DFT results

Formula & Symmetry & System & measured & Functional & Remark & Result \\
\hline
KMgSb & P4/nmm & - & - & DFT-PBE & without LO-TO splitting & ω$_{max}$(Γ) 260 cm-1 \\
Zn$_4$Te$_3$O & P$\bar{4}$3m, No. 215 & - & - & DFT-PBEsol & doubtful & density of states within about 0.2 eV of the Fermi energy 0.138 states/eV per atom \\
zeta-Nb$_2$O$_5$ & - & -1.5% [100] uniaxial strain & unstrained Nb2O5 (phase not stated): band gap 3.4 eV (approximate) & mBJ & - & calculated band gap 3.41 eV \\
AgAl$_3$ & P4/mmm, No. 123 & - & - & DFT-PBEsol & - & average volume per atom 16.3 Å³ per atom \\
TaAs & I4$_1$md, No. 109 & +1.6% (001) biaxial strain, out-of-plane dimension fixed & unstrained TaAs (non-centrosymmetric body-centred tetragonal, I41md): highest zone-centre phonon 260.9 cm⁻¹ (single crystal, 300 K, polarized Raman scattering) & DFT-PBEsol & without LO-TO splitting & ω$_{max}$(Γ) 249 cm-1 \\
In$_3$PAs$_2$ & Imm2, No. 44 & - & - & DFT-PBEsol & - & mass density 5.330 g/cm3; average nearest-neighbour interatomic distance 2.579 Å; a 4.259 Å; length of lattice vector b 12.78 Å; unit-cell parameter c 6.015 Å; In-site bond length averaged over the 4 nearest neighbours 2.607 Å \\
MnCoF$_4$ & Cmm2, No. 35 & +1.6% [010] uniaxial strain & - & revPBE & - & net magnetic moment μ 0.00 μB/atom \\
CaSnO$_3$ & Amm2, No. 38 & - & - & rigid-ion Morse (force field) & - & relative total energy (Pm$\bar{3}$m phase taken as zero) -0.18 meV/atom \\
NiZnTi2O6 & R3 & - & - & SevenNet-0 (machine-learned potential) & without LO-TO splitting & ω$_{max}$(Γ) 647 cm-1 \\
Si$_7$Ge$_4$Sn$_3$ & Cm, No. 8 & - & - & PET-OMat-S (machine-learned potential) & - & lowest zone-center optical phonon frequency (negative if imaginary) 45.35 cm-1 \\
CaMg$_2$N$_2$ & P$\bar{3}$m1, No. 164 & - & - & DFT (r2SCAN) & - & θ$_D$ from the mean sound velocity 741.3 K \\
SnReTe$_4$ & P3m1, No. 156 & - & - & DFT-PBE & doubtful: it includes the strain energy of another functional's geometry & ΔE$_f$ 0.21 eV/atom \\
AlTaSe$_4$ & P$\bar{6}$m2, No. 187 & - & - & DFT (LDA) & - & density of states within about 0.2 eV of the Fermi energy 1.034 states/eV per atom \\
ScZnTlC$_2$ & P$\bar{4}$m2, No. 115 & at a pressure of 20 GPa & - & RPBE & doubtful & density of states within about 0.2 eV of the Fermi energy 0.075 states/eV per atom \\
Co$_3$Cu$_2$ & Immm, No. 71 & uniaxial ε_[100] = +1.6%, ε$_⊥$ = 0 & - & MEAM (force field) & - & strain energy 2.575 meV/atom; applied uniaxial stress (σ > 0 for tension) 4.267 GPa \\
ilmenite AgSbO$_3$ & - & - & AgSbO3 (Fd-3m): volume 13.44 Å³/atom (298 K, diffraction) & DFT-PBE & - & average volume per atom 14.5 Å³ per atom \\
In$_4$Al$_3$P$_3$As$_4$ & R3m, No. 160 & - & - & DFT-PBE & doubtful: the gap is so narrow that the bands may be inverted & hole effective mass (harmonic mean over directions) 0.108 m_0 \\
PI$_3$ & R$\bar{3}$, No. 148 & -1.5% [1$\bar{1}$00] uniaxial strain & - & rev-vdW-DF2 & - & strain energy 0.659 meV/atom; applied uniaxial stress (σ > 0 for tension) -0.364 GPa \\
SnAl$_2$ & P6$_2$22, No. 180 & - & - & RPBE & - & density of states within about 0.2 eV of the Fermi energy 0.515 states/eV per atom \\
ThFe$_2$ & Fd$\bar{3}$m, No. 227 & at a pressure of 9 GPa & ThFe2 (I4/mmm) at ambient pressure: volume 26.69 Å³/atom (diffraction) & DFT (r2SCAN) & - & average volume per atom 16.1 Å³ per atom \\
TaSbO$_5$ & I4mm, No. 107 & at a pressure of 5 GPa & - & optB86b-vdW & doubtful & hole effective mass (harmonic mean over directions) 1.476 m_0 \\
Hf$_2$MoN$_3$ & I4/mmm, No. 139 & - & - & MACE-MPA-0 (machine-learned potential) & - & average volume per atom 11.3 Å³ per atom \\
TaNbVN$_3$ & P3m1, No. 156 & -1.5% [0001] uniaxial strain & - & DFT (r2SCAN) & - & calculated band gap 0.00 eV \\
CdCaCl$_4$ & - & two-dimensional crystal & - & DFT (LDA) & - & electron affinity χ 4.46 eV \\